| Compound | Symmetry | Functional | Result | experiment |
|---|---|---|---|---|
| Ba₂CuO₄ | I4/mmm | r2SCAN | mean phonon frequency 248 cm-1; Debye temperature of the mean phonon frequency 475 K; widest phonon gap 0 cm-1; zero point energy 46.1 meV/atom; isochoric specific heat at 298 K 0.379 J/(g K) | - |
| wurtzite boron nitride | - | r2SCAN | electronic permittivity 4.46; ionic permittivity 2.40; refractive index 2.11; birefringence 0.037; reflectance below the gap 0.128; electronic polarisability 1.51 Å³ per formula unit | BN (F-43m): electronic permittivity 4.5; BN (hexagonal layered (hBN), P63/mmc): size of the birefringence 0.9 (single crystal, at 250 nm, optically negative, imaging spectroscopic ellipsometry); BN (zincblende, F-43m): refractive index 2.117 (nominally at 540-590 nm) |